{"compound": "monoclinic Ti5SrO11", "space_group": "P21/c", "method": "r2SCANh", "net magnetization [Bohr magnetons per atom]": 0.00}
{"compound": "NaGdTi2O6", "space_group": "Pmn21", "method": "r²SCAN", "mass per unit volume [g/cc]": 5.55, "decomposition energy ΔEd (compound minus competing phases) [meV per atom]": 26, "cohesion energy [eV/atom]": 6.44}
{"compound": "rhombohedral InSb3S6", "space_group": "R3m", "method": "r2SCAN+rVV10", "net magnetization [Bohr magnetons per atom]": 0.00}
{"compound": "Ba4OF6", "space_group": "P42/nmc", "method": "Boltzmann equation in r2SCAN", "proportion of the phonon thermal conductivity due to interband tunnelling at 300 K in r2SCAN [%]": 7.50, "κL anisotropy (max/min) at 300 K from the r²SCAN phonon BTE": 1.16, "smallest principal value of the lattice thermal conductivity tensor at 300 K from the Boltzmann transport equation with r²SCAN [W/(m·K)]": 3.71, "mode-averaged phonon linewidth normalized by frequency at 300 K with the r2SCAN meta-GGA [%]": 3.2, "directionally averaged lattice thermal conductivity κL at 300 K from the r2SCAN phonon BTE [W/(m·K)]": 4.11}
{"compound": "V-phase Ni4Ti4Si7", "method": "r2SCAN, from the optical spectrum", "Drude plasma energy ħω_p [eV]": 2.19}
{"compound": "tetragonal RuBaSi", "space_group": "P4/nmm", "method": "r²SCAN", "V/N [Å3/atom]": 29.9}
{"compound": "CdZnTe2", "space_group": "I-42d", "experiment": "Cd0.5Zn0.5Te (alloy, F-43m): thermal conductivity = 2.473 W/(m K) (295 K, photopyroelectric diffusivity and effusivity)", "method": "Boltzmann equation in r2SCAN", "κL anisotropy (max/min) at 300 K from the r²SCAN phonon BTE": 1.09, "smallest principal value of the lattice thermal conductivity tensor at 300 K from the Boltzmann transport equation with r²SCAN [W/(m·K)]": 5.20, "mode-averaged phonon linewidth normalized by frequency at 300 K with the r2SCAN meta-GGA [%]": 1.4, "directionally averaged lattice thermal conductivity κL at 300 K from the r2SCAN phonon BTE [W/(m·K)]": 5.51}
{"compound": "rhombohedral SnInO2", "space_group": "R-3m", "method": "G0W0@r2SCAN", "G0W0/r2SCAN relative band narrowing at EF [%]": -4, "occupied quasiparticle bandwidth from one-shot GW on r2SCAN [eV]": 9.99, "Fermi-level renormalisation factor Z from single-shot GW on r²SCAN": 0.721}
{"compound": "orthorhombic magnesium orthovanadate (Mg3V2O8)", "space_group": "Cmce", "method": "phonons at Γ and the response to a field (r2SCAN)", "εs (AMSET input)": 9.0, "ħω_po [meV]": 78}
{"compound": "rhombohedral CdHgTeS", "space_group": "R3m", "method": "HSE06+D3", "V/N [Å3/atom]": 28.9}
{"compound": "Cs3YF6", "space_group": "I4/mmm", "method": "r2SCAN0", "remark": "without LO-TO splitting", "highest Γ-point phonon frequency [1/cm]": 492}
{"compound": "Cu4HfSe4", "space_group": "P-43m", "system": "temperature: 600, bands: hse06, carriers: electrons, doping: 19", "method": "strained cells' levels (r2SCAN, without spin-orbit coupling)", "deformation potential constant E1 for electrons [eV]": 4.6}
{"compound": "cubic InSc3O", "space_group": "Pm-3m", "method": "r²SCAN", "ratio of the second-largest to the largest principal plasma energy": 1, "solar-weighted absorptance of a planar surface [%]": 49, "visible light transmittance of a film 10 nm thick [%]": 21, "plasmonic FOM (−Re ε/Im ε) at 633 nm": 0.00, "reflectance at 633 nm [%]": 46, "ΔR between polarizations at 633 nm [points]": 0}
{"compound": "tetragonal In8CoCa2", "space_group": "P4/mmm", "method": "r²SCAN", "V/N [Å3/atom]": 23.6}
{"compound": "(11-21) hexagonal In3Co2Zr3 surface", "space_group": "P-62m", "method": "r²SCAN", "surface energy per unit area [J/m^2]": 1.60}
{"compound": "rhombohedral WLu6O12", "space_group": "R-3", "method": "Boltzmann equation in r2SCAN", "off-diagonal share of the lattice thermal conductivity at 300 K from r2SCAN Boltzmann transport [%]": 11.07, "κL anisotropy (max/min) at 300 K from the r²SCAN phonon BTE": 1.31, "smallest principal value of the lattice thermal conductivity tensor at 300 K from the Boltzmann transport equation with r²SCAN [W/(m·K)]": 3.83, "mean ratio of phonon line width to phonon frequency at 300 K (DFT-BTE, r2SCAN) [%]": 2.43, "directionally averaged lattice thermal conductivity κL at 300 K from the r2SCAN phonon BTE [W/(m·K)]": 4.23, "average lattice thermal conductivity at 300 K for a grain size of 20 nm (r2SCAN) [W/(m·K)]": 1.93}
{"compound": "Hf3AlN", "space_group": "Cmcm", "experiment": "Hf3AlN (phase not stated): bulk modulus = 149 GPa (ceramic)", "method": "r2SCAN+rVV10", "bulk modulus B [GPa]": 166}
{"compound": "AlB2-type YB2", "space_group": "P6/mmm", "method": "r2SCAN, Reuss's bound at 300 K", "r2SCAN Reuss-averaged bulk modulus at 300 K [GPa]": 161.2}
{"compound": "M'-yttrium tantalate", "experiment": "YTaO4 (C2/c): optical gap = 5.0 eV (single crystal, absorption edge from Tauc plots of polarized transmittance)", "method": "HSE06", "computed minimum direct band gap [eV]": 6.11}
{"compound": "Ca2CdSb2", "space_group": "Pnma", "system": "(013) surface", "method": "r2SCAN+rVV10", "surface energy per unit area [J/m^2]": 0.74}
{"compound": "tetragonal Hf4LuN5", "space_group": "I4/m", "method": "r2SCAN, intrinsic part, bands filled at 300 K", "spin Hall conductivity (r2SCAN) [ħ/e S/cm]": -31, "unconventional spin Hall conductivity (r²SCAN, spin polarisation along the spin flow) [ħ/e S/cm]": 148}
{"compound": "rhombohedral InSiSe3", "space_group": "R-3", "method": "r2SCAN+rVV10", "mass per unit volume [g/cc]": 5.05, "decomposition energy ΔEd (compound minus competing phases) [meV per atom]": -52, "cohesion energy [eV/atom]": 3.72}
{"compound": "orthorhombic Ni2Gd2O5", "space_group": "Ima2", "method": "r2SCAN+U", "μ0M [T]": 0.00, "min(E_non-FM) − EFM [meV per magnetic atom]": -31}
{"compound": "hexagonal W3TiP4", "space_group": "P-6m2", "method": "r²SCAN", "computed VBM–CBM gap [eV]": 0.00}
{"compound": "orthorhombic Co2Fe2DyB", "space_group": "Cmm2", "method": "r²SCAN", "mass per unit volume [g/cc]": 8.74, "decomposition energy ΔEd (compound minus competing phases) [meV per atom]": 82, "Fermi-level density of states [per eV per atom]": 0.39}
{"compound": "monoclinic barium dititanate (BaTi2O5)", "space_group": "C2", "method": "HSE06", "computed minimum direct band gap [eV]": 4.21}
{"compound": "rhombohedral CeLaN2", "space_group": "R-3m", "method": "r²SCAN", "ΔEf [eV/atom]": -1.62}
{"compound": "orthorhombic Zn2MgS3", "space_group": "Cmc21", "method": "HSE06", "computed VBM–CBM gap [eV]": 3.84}
{"compound": "tetragonal rutile tin dioxide", "experiment": "band gap = 3.6 eV (300 K, optical), band gap = 3.7 eV (rutile), density = 7 g/cm³ (288 to 298 K)", "method": "HSE06", "computed minimum direct band gap [eV]": 2.93, "computed E_gap with SO coupling [eV]": 2.93, "mass per unit volume [g/cc]": 6.94, "decomposition energy ΔEd (compound minus competing phases) [meV per atom]": -458}
{"compound": "(112) orthorhombic Fe6MnSi surface", "space_group": "Cmmm", "method": "r²SCAN", "surface energy per unit area [J/m^2]": 2.45}
{"compound": "ScIn2S4", "space_group": "Imma", "method": "r²SCAN", "computed VBM–CBM gap [eV]": 0.00}
{"compound": "monoclinic Cs3NdP2O8", "space_group": "P21/m", "method": "r²SCAN", "remark": "4f moments left out", "net magnetization [Bohr magnetons per atom]": 0.00}